{"formula": "CaLaFeMoO6", "sg": "Pc", "xc": "r²SCANh", "computed band gap [eV]": 0.88}
{"formula": "chalcopyrite magnesium silicon arsenide", "xc": "G0W0@r²SCAN (with r²SCAN's spin-orbit coupling added)", "computed minimum direct band gap (G0W0+SOC) [eV]": 2.05, "computed G0W0+SOC direct–fundamental gap difference [eV]": 0.00}
{"formula": "CuNbO3F", "sg": "P-1", "xc": "r²SCAN+U", "compression modulus [GPa]": 110}
{"formula": "Sr3IrZn3", "sg": "C2/m", "xc": "r2SCAN", "E_f [eV per atom]": -0.29}
{"formula": "PdPtBi2", "sg": "P-3m1", "xc": "r²SCAN+rVV10", "remark": "with most of the surface rearranged", "elongation of the Wulff shape": 1.11, "flatness of the minimum-surface-energy crystal shape": 1, "fraction of the Wulff shape covered by the predominant {hkl} family [%]": 38, "weighted surface energy of the Wulff shape [J m⁻²]": 0.937, "E_f of a 5 nm nanoparticle [eV per atom]": -0.130, "particle sphericity from the Wulff construction": 0.96}
{"formula": "Cu3Nb2O8(0 0 1)", "sg": "P-1", "xc": "r²SCAN+rVV10", "surface energy σ [J m⁻²]": 0.97}
{"formula": "La2Sc2O5", "sg": "Imma", "xc": "r²SCAN+rVV10", "crystallographic density D_x [g/cm³]": 5.73, "formation energy with respect to competing phases [meV atom⁻¹]": 86, "cohesive energy of the solid [eV per atom]": 6.99, "DOS at E_F [per eV per atom]": 0.04}
{"formula": "CNS2F5", "sg": "P-1", "xc": "r²SCAN+rVV10", "magnetic moment per atom [μB per atom]": 0.00}
{"formula": "Mg3Se2S", "sg": "P-3m1", "xc": "r²SCAN+rVV10", "E_f [eV per atom]": -1.54}
{"formula": "Hg8Cd7RuTe8Se8", "sg": "P1", "xc": "r²SCAN+rVV10", "crystallographic density D_x [g/cm³]": 6.88, "formation energy with respect to competing phases [meV atom⁻¹]": 127, "cohesive energy of the solid [eV per atom]": 2.29, "DOS at E_F [per eV per atom]": 0.00}
{"formula": "BaLaH5", "sg": "I41md", "xc": "G0W0@r²SCAN", "computed G₀W₀ quasiparticle band gap [eV]": 3.03}
{"formula": "chromium(III) bromide (CrBr3)", "sg": "R-3", "xc": "HSE06", "computed smallest direct gap [eV]": 3.12, "lab value": "optical gap = 1.68 eV (4.2 K, optical absorption)"}
{"formula": "Ba2ScO3F", "sg": "Immm", "xc": "r2SCAN", "crystallographic density D_x [g/cm³]": 5.56, "formation energy with respect to competing phases [meV atom⁻¹]": 99, "cohesive energy of the solid [eV per atom]": 5.94}
{"formula": "CdSbBr", "sg": "Cmcm", "xc": "rev-vdW-DF2", "crystallographic density D_x [g/cm³]": 5.10, "formation energy with respect to competing phases [meV atom⁻¹]": 54, "DOS at E_F [per eV per atom]": 0.00}
{"formula": "CdHf(BO3)2", "sg": "R-3", "case": "neutral oxygen monovacancy (VO)", "xc": "r2SCAN", "change in net spin moment caused by a single vacancy [Bohr magnetons]": 0.00}
{"formula": "YNbO2(TeO3)2", "sg": "Cmce", "xc": "r2SCAN", "magnetic moment per atom [μB per atom]": 0.00}
{"formula": "Ba2HfO4", "sg": "I4/mmm", "xc": "r2SCAN", "compression modulus [GPa]": 120}
{"formula": "ZnAlPS", "sg": "R3m", "xc": "r2SCAN", "E_f [eV per atom]": -0.87}
{"formula": "PbCuO2", "sg": "Imma", "xc": "r2SCAN", "shear modulus μ [GPa]": 31, "elastic modulus (E) [GPa]": 84}
{"formula": "Sr7Au5(2 0 -3)", "sg": "C2/m", "xc": "r2SCAN", "surface energy σ [J m⁻²]": 0.51}
{"formula": "Hg15Cd16IrO16Se16", "sg": "P1", "xc": "r2SCAN", "magnetic moment per atom [μB per atom]": 0.00}
{"formula": "BaSrCaMoO6", "sg": "F-43m", "xc": "HSE06", "E_f [eV per atom]": -2.68}
{"formula": "Sb4S3", "sg": "R-3m", "xc": "r²SCAN+D4", "E_f [eV per atom]": -0.15}
{"formula": "BaAu2GeSe4", "sg": "I222", "xc": "r²SCAN+rVV10", "E_f [eV per atom]": -0.77}